Simulation summary

## Pt₂Ni₂CuRu₃ (space group I4mm)
AM05 results
density of states within about 0.2 eV of the Fermi energy: 1.504 states/eV per atom

## Sc₅PSe₄ (space group I4/m), pressure: 8 GPa
SG4 results
volume per atom: 18 A^3/atom

## CuGa₄AlTe₈ (space group P4̄2m), uniaxial [001] strain of +3%, laterally clamped
PBEsol results
calculated E_g (direct): 0.208 eV

## HfV₄CN₄ (space group R3m)
MACE-MPA-0 (machine-learned potential) results
lowest zone-center optical phonon frequency (negative if imaginary): 79.85 cm^-1

## Pb₂HgS₂Te (space group I4̄m2)
PBEsol0 results
calculated energy gap: 1.4 eV

## Ba2Zn2PBiO (space group Cm)
HSE06 results
calculated energy gap: 0.8 eV

## 1T-MoS₂ (space group P3̄m1), pressure: 2 GPa
rev-vdW-DF2 results
density of states within about 0.2 eV of the Fermi energy: 0.456 states/eV per atom
Fermi velocity averaged over the Fermi surface: 3.876 10⁵ m/s

## Hf₂Co₂SiGe₃ (space group Amm2)
HSE06 results
calculated energy gap: 0.0 eV

## Nb₈Fe (space group Fmmm)
HSE06 results
lowest zone-center optical phonon frequency (negative if imaginary): 123.1 cm^-1

## Mn3Fe7Pt2Pd2 (space group P4mm)
SevenNet-l3i5 (machine-learned potential) results
remark: not the ground state
modulus of rigidity (Hill average): 63.89 GPa
Hill Young's modulus E_H: 175.0 GPa
elastic constant C11: 289.4 GPa
elastic constant C12: 162.6 GPa
elastic constant C13: 197.3 GPa
elastic constant C33: 333.4 GPa

## OsIn₃ (space group P4₂/mnm)
HSE06 results
heat of formation: -0.1 eV/atom

## Fe5Co3Ni6 (space group Cm)
PET-OMat-S (machine-learned potential) results
heat of formation: 0.0 eV/atom

## B2 FeAl, -2% strain applied along the [110] axis
PBEsol results
density of states within about 0.2 eV of the Fermi energy: 1.089 states/eV per atom
Fermi velocity averaged over the Fermi surface: 3.171 10⁵ m/s
spin polarisation near the Fermi level: -71.92 %
highest spin magnetic moment among all atomic sites: 0.709 Bohr magnetons
strain energy: 4.150 meV atom⁻¹
uniaxial stress σ (positive in tension): -5.849 GPa
experimental value: unstrained FeAl (Pm-3m): ordered moment = 0 μB (for Fe)

## In₂Se₃S₂ (space group Cm)
LDA results
volume per atom: 25 A^3/atom

## Al₄NP₂As (space group P3m1)
PET-MAD-S 1.6 (machine-learned potential) results
remark: without LO-TO splitting
highest-frequency Γ mode without LO–TO splitting: 721 cm^-1

## Hf₂CoCu₃Al₂ (space group P3m1), uniaxial [112̄0] strain of +1.6%, laterally clamped
r2SCAN+rVV10 results
calculated energy gap: 0.0 eV

## stannite Cu₂CdSnS₄, +1% strain applied along the [110] axis
AM05 results
volume per atom: 21 A^3/atom

## Cd₂SnGeP₃As (space group Pc)
CAM-B3LYP results
remark: doubtful: it includes the strain energy of another functional's geometry
relative energy vs. P1 ordering: 57.52 meV atom⁻¹

## PbZn₅Se₆ (space group P3m1)
SevenNet-0 (machine-learned potential) results
elastic constant C44: 7.52 GPa
isotropic Poisson ratio (VRH): 0.372
isotropic aggregate V_P: 3.545 km s⁻¹
transverse wave speed c_T in a polycrystalline solid: 1.600 km s⁻¹
θ_D from elastic constants: 182.0 K

## H5AsCl2 (space group Imm2)
rev-vdW-DF2 results
electron band mass: 0.44 m_e

## ScBi₃Ru₂O₉ (space group C2/m), pressure: 20 GPa
r2SCAN results
net spin moment: 0.1 μB/atom

## HfZr2Pd4As4 (space group Pm)
PET-MAD-S 1.6 (machine-learned potential) results
incompressibility: 124 GPa

## MnPd2Al (space group P4/mmm)
PBEsol+DMFT results
remark: not the ground state
largest screened d-shell local moment in the paramagnetic phase: 3.808 Bohr magnetons
max. instantaneous d moment: 3.905 Bohr magnetons

## Mn₂FeCoC₄ (space group I4̄), -1.2% strain applied along the [001] axis
MACE-MPA-0 (machine-learned potential) results
volume per atom: 9 A^3/atom